Computed values

Formula; Symmetry; System; Theory; Computed band-gap energy [eV]; experiment
In2BiSbSe3Te3; -; isolated sheet; HSE06@PBE; 1.0; -
2H-Si0.5Ge0.5; -; -; GGA-PBE; 0.4; Si0.5Ge0.5 (alloy, amorphous): optical gap = 1.43 eV (film, hydrogenated a-Si,Ge:H, about 50 at.% Ge, magnetron sputtered, Tauc plot)
GaAlO3; R3c; ε_biax = +1% in the (0001) plane; GW (G0W0 from PBEsol); 6.3; GaAlO3 (alloy, R-3c): band gap = 6.45 eV (film, XPS energy-loss onset)
In7NP6; Imm2; strained +3.6% in shear between [010] and [001]; GGA-PBEsol; 0.0; -
NiCoSeTe; -; isolated sheet; PW91; 0.0; -
ordered CuS0.5Se0.5; P-6m2; -; HSE06 hybrid DFT; 0.0; -
BeZnSe2; P3m1; -; HSE06@PBE; 3.4; -
Ag3Cu3N2; P-4m2; -; HSE06+D3(BJ); 1.4; -
PNbS4; I-4; ε_biax = -2% in the (001) plane; r2SCAN meta-GGA; 0.0; -
ordered In0.25Ga0.75P; P3m1; in the unit cell of InGa3As4; SCAN; 0.7; -
Ti2MoCo; P2/m; -; GGA-PBE; 0.0; -
Hf2GeO6; Immm; -; GW (G0W0 from PBEsol); 1.9; -
Cd3TeS2; Cmc21; uniaxial strain ∥ [100]: +2.4%; HSE06@PBE; 1.7; -
SbNbO4; Cmmm; under an applied pressure of 12 GPa; r2SCAN meta-GGA; 0.0; SbNbO4 (Pna21) at ambient pressure: band gap = 3.12 eV (powder)
Li2NbBiO6; R3; uniaxial ε_[0001] = +2%, ε⊥ = 0; HSE06@PBE; 3.0; -
BaTiO3; Amm2; -; GGA-PBE; 2.2; BaTiO3 (tetragonal, P4mm): band gap = 3.3 eV
Sb2SeTe2; R3m; -; GW (G0W0 from PBE); 0.2; Sb2SeTe2 (alloy, R-3m): band gap = 0.38 eV (4.2 K, infrared transmission)
K2SnCl6; P21/c; -; HSEsol; 4.2; -
PbFCl-type ZrOS; -; ε_biax = +0.75% in the (001) plane; GW (G0W0 from PBE); 1.7; -
YAlO3; R-3; under an applied pressure of 4 GPa; HSE06@PBE; 6.7; -
CdHgBr2I2; P-4m2; ε_biax = +1.5% in the (001) plane; HSE06@PBE; 2.1; -
Co4MgPb; P-6m2; under an applied pressure of 10 GPa; GGA-PBEsol; 0.0; -
C3Si2; R3m; -3% biaxial (11-20) strain at constant perpendicular cell length; revTPSS; 0.0; -
In2Se; Pn-3m; -; HSE06 hybrid DFT; 0.0; -